DFT-r2SCAN run on Pb3SnTi2O9 (Cmmm) finished: volume = 12.7 Å³ per atom
PET-OMat-S (machine-learned potential) run on NiAs-type MnSe, +2% biaxial strain in the (0001) plane finished: volume = 19.9 Å³ per atom [expt.: unstrained MnSe (P63mc): volume = 24.70 Å³/atom (diffraction)]
DFT-PBE run on In5GaP2Sb4 (Cm), -2% biaxial strain in the (001) plane finished: volume = 31.0 Å³ per atom
MACE-MPA-0 (machine-learned potential) run on NbVO5 (Cm), +2.4% biaxial strain in the (010) plane finished: volume = 14.1 Å³ per atom
DFT-PBE run on calcite-type GaBO3 (R-3c) finished: volume = 8.9 Å³ per atom [expt.: volume = 8.53 Å³/atom (100 K, diffraction)]
PW91 run on ordered YTa0.5Nb0.5O4 (C2), +3% uniaxial strain along [010] finished: volume = 12.8 Å³ per atom
DFT-PBEsol run on rh-In2O3, +2.25% uniaxial strain along [11-20] finished: volume = 12.9 Å³ per atom [expt.: unstrained In2O3 (R-3c): volume = 12.61 Å³/atom (diffraction)]
DFT-PBEsol run on CdZnSSe (Pmm2), +2.25% biaxial strain in the (100) plane finished: volume = 24.1 Å³ per atom
PET-OMat-S (machine-learned potential) run on Ba3ZrTi2O9 (P4mm), at 10 GPa finished: volume = 13.1 Å³ per atom
TPSS run on CuPt-ordered In0.5Ga0.5Sb, +1.2% biaxial strain in the (0001) plane finished: volume = 33.2 Å³ per atom
DFT-PBEsol run on Cu4Ag2GaSn (Amm2), -2% biaxial strain in the (010) plane finished: volume = 14.4 Å³ per atom
rev-vdW-DF2 run on VSeTe (P-6m2) finished: volume = 22.4 Å³ per atom
DFT (LDA) run on SrO (P4/nmm) finished: volume = 15.3 Å³ per atom [expt.: SrO (Fm-3m): volume = 17.01 Å³/atom (diffraction)]
CHGNet 0.3.0 (machine-learned potential) run on Ni4MgPb (P-6m2), at 10 GPa finished: volume = 13.0 Å³ per atom
RPBE run on ordered Hf0.5Ti0.5O2 (Pnc2), +1.2% biaxial strain in the (001) plane finished: volume = 11.9 Å³ per atom
DFT-PBEsol run on Zr6FeTe2 (P-62m), +1.5% uniaxial strain along [1-100] finished: volume = 20.6 Å³ per atom